[MACE-MPA-0 (machine-learned potential)] B1 In1 Ir3 (space group R3̄m, No. 166) (remark: without LO-TO splitting): maximum zone-center phonon frequency (no LO-TO splitting) = 544 cm^-1
[PBEsol+D3(BJ)] C1 S2 (space group Pnma, No. 62) (remark: without LO-TO splitting): maximum zone-center phonon frequency (no LO-TO splitting) = 1535 cm^-1 [experiment: C1 S2 (Cmce): highest zone-centre phonon 1530 cm⁻¹ (ATR infrared)]
[PET-OMAD-S (machine-learned potential)] γ-Li₃PO₄, +3% biaxial strain in the (010) plane, other dimensions held (remark: without LO-TO splitting): maximum zone-center phonon frequency (no LO-TO splitting) = 1090 cm^-1 [experiment: unstrained Li3PO4 (Pnma): highest zone-centre phonon 1153 cm⁻¹ (powder, infrared absorption)]
[MACE-MPA-0 (machine-learned potential)] Ba2 O6 Pb1 Ti1 (space group P4/mmm, No. 123) (remark: without LO-TO splitting): maximum zone-center phonon frequency (no LO-TO splitting) = 643 cm^-1
[MACE-MPA-0 (machine-learned potential)] Co8 Nb1 Ti1 W2 (space group P3m1, No. 156) (remark: without LO-TO splitting): maximum zone-center phonon frequency (no LO-TO splitting) = 332 cm^-1
[MACE-MPA-0 (machine-learned potential)] Cd2 Mg1 O4 Sn1 (space group Imm2, No. 44) (remark: without LO-TO splitting): maximum zone-center phonon frequency (no LO-TO splitting) = 523 cm^-1
[MACE-MPA-0 (machine-learned potential)] ordered HgSe₀.₁₂₅Te₀.₈₇₅ (space group R3m, No. 160) (remark: without LO-TO splitting): maximum zone-center phonon frequency (no LO-TO splitting) = 147 cm^-1
[DFT-HSE06] Pu1 Si3 (space group Pm3̄m, No. 221) (remark: not the ground state; doubtful; without LO-TO splitting): maximum zone-center phonon frequency (no LO-TO splitting) = 277 cm^-1
[DFT-PBEsol] TaCuSi (space group P63/mmc) (remark: without LO-TO splitting): maximum zone-center phonon frequency (no LO-TO splitting) = 455 cm^-1
[SevenNet-0 (machine-learned potential)] C4 Ge2 Si3 Sn3 (space group Pmm2, No. 25) (remark: without LO-TO splitting): maximum zone-center phonon frequency (no LO-TO splitting) = 790 cm^-1
[HISS] NbCoNi (space group Cmcm) (remark: without LO-TO splitting): maximum zone-center phonon frequency (no LO-TO splitting) = 328 cm^-1
[DFT-PBEsol] Al5 Co2 Ta1 (space group I4/mmm, No. 139) (remark: without LO-TO splitting): maximum zone-center phonon frequency (no LO-TO splitting) = 394 cm^-1
[MACE-MPA-0 (machine-learned potential)] Pb1 S2 Zn1 (space group P4/mmm, No. 123) (remark: without LO-TO splitting): maximum zone-center phonon frequency (no LO-TO splitting) = 216 cm^-1
[PET-OMAD-S (machine-learned potential)] Cu2Ga3Sn (space group Cmmm) (remark: without LO-TO splitting): maximum zone-center phonon frequency (no LO-TO splitting) = 170 cm^-1
[SevenNet-l3i5 (machine-learned potential)] Co5 Cu1 (space group C2/m, No. 12) (remark: without LO-TO splitting): maximum zone-center phonon frequency (no LO-TO splitting) = 263 cm^-1
[PET-MAD-S 1.6 (machine-learned potential)] Al2 As5 B2 Ga1 (space group R3m, No. 160) (remark: without LO-TO splitting): maximum zone-center phonon frequency (no LO-TO splitting) = 656 cm^-1
[MACE-MPA-0 (machine-learned potential)] Sc4CoPt3 (space group Pmm2) (remark: doubtful: it relaxed to a cell whose proportions differ from the given one's by over 8%; without LO-TO splitting): maximum zone-center phonon frequency (no LO-TO splitting) = 224 cm^-1
[rVV10] C₅H₅BrClN (space group Pca2₁, No. 29) (remark: without LO-TO splitting): maximum zone-center phonon frequency (no LO-TO splitting) = 3151 cm^-1
[DFT-HSE06] Ga1 In1 Lu4 N2 (space group P6̄m2, No. 187) (remark: without LO-TO splitting): maximum zone-center phonon frequency (no LO-TO splitting) = 416 cm^-1
[DFT-r2SCAN] Te-I (remark: without LO-TO splitting): maximum zone-center phonon frequency (no LO-TO splitting) = 142 cm^-1 [experiment: highest zone-centre phonon 141 cm⁻¹ (Raman at room temperature)]
[PET-OMat-S (machine-learned potential)] Ga4 Mn1 Ni5 (space group P4/mmm, No. 123) (remark: without LO-TO splitting): maximum zone-center phonon frequency (no LO-TO splitting) = 245 cm^-1
[SG4] Sc3Cu2Zn (space group P4/mmm) (remark: without LO-TO splitting): maximum zone-center phonon frequency (no LO-TO splitting) = 234 cm^-1
[SevenNet-0 (machine-learned potential)] Co1 Ir2 Ta1 (space group Ama2, No. 40) (remark: without LO-TO splitting): maximum zone-center phonon frequency (no LO-TO splitting) = 192 cm^-1
[PET-OMat-S (machine-learned potential)] Ag1 Hg1 Ni2 Sc4 (space group R3̄m, No. 166) (remark: without LO-TO splitting): maximum zone-center phonon frequency (no LO-TO splitting) = 223 cm^-1